Calculated properties

PtPdSb4 (Imma); r2SCAN meta-GGA; calculated E_gap: 0.00 eV
Y5Ti3N8 (R-3m, No. 166); DFT (PBEsol); density of states within about 0.4 eV of the Fermi energy: 0.268 states/eV per atom; Hill shear modulus: 149.1 GPa; polycrystalline Young's modulus (Hill): 360.9 GPa; stiffness matrix element C11: 391.9 GPa; stiffness matrix element C12: 105.6 GPa; stiffness matrix element C13: 116.3 GPa
Ni9ZnIn2 (P4/mmm, No. 123); PET-OMat-S (machine-learned potential); stiffness matrix element C44: 92.69 GPa; νH: 0.335; polycrystalline longitudinal sound velocity: 5.138 km/s; polycrystalline shear wave velocity: 2.561 km/s; ΘD (elastic): 369.0 K
SrMoS4 (I41/amd); LAK; ΔHf: -1.25 eV per atom
RbHg2ScTe4 (I222, No. 23), +1.5% [010]/[100] shear strain; sX-LDA; calculated E_gap: 1.66 eV
Al4BN4Sb (R3m, No. 160); MACE-MPA-0 (machine-learned potential) (remark: without LO-TO splitting); highest Γ-point phonon frequency: 791 1/cm
Ti3PtS8 (R-3m, No. 166), pressurized to 1.5 GPa; HSE06+D3(BJ); calculated minimum direct band gap: 0.678 eV
SrCuCd2F8 (Cmmm, No. 65); r2SCAN meta-GGA; density ρ: 4.759 g/cc; average distance from each atom to its closest neighbor: 2.132 Å; lattice parameter along the a axis: 7.145 Å; lattice parameter b: 7.460 Å; unit cell dimension c: 6.913 Å; average distance from the Cd site to its 6 nearest neighbors: 2.246 Å
C5H9I4Hg2NO2 (P1, No. 1); r²SCAN+D3(BJ) (remark: doubtful); electron band mass: 2.53 m0
corundum-type Mg4Ta2O9, (11-20) in-plane biaxial strain of +2%; DFT (PBEsol); cell volume per atom: 11.0 Å³ per atom [experiment: unstrained Mg4Ta2O9 (P-3c1): volume = 10.82 Å³/atom (diffraction)]
MgAgZn2Se4 (Ama2); HSE06 hybrid DFT; cell volume per atom: 24.7 Å³ per atom
LaCoInGaBi (P-1, No. 2), P-1-ordered; r2SCAN meta-GGA; cell volume per atom: 24.3 Å³ per atom
MgGa2SnN4 (Pmm2); HSE06 hybrid DFT; lattice parameter along the a axis: 3.287 Å; lattice parameter b: 6.592 Å; unit cell dimension c: 4.656 Å; density ρ: 5.571 g/cc; average distance from each atom to its closest neighbor: 1.969 Å; shortest Ga–X distance (X in the first shell): 1.891 Å
BeZnSeTe (Pmm2, No. 25), (010) in-plane biaxial strain of -1%; DFT (PBEsol); cell volume per atom: 21.8 Å³ per atom
In2Ga3P5 (Cm, No. 8), [010] axis strained uniaxially by -1.2%; mTASK; calculated minimum direct band gap: 2.431 eV [experiment: Ga0.6In0.4P (alloy, F-43m): optical gap = 1.85 eV (approximate, 3.5-4 nm film made by ion implantation on GaP(111), optical absorption)]
PSeSN3Cl2 (P-1, No. 2), in the unit cell of VSeSN3Cl2; HSE06 hybrid DFT; calculated E_gap: 0.96 eV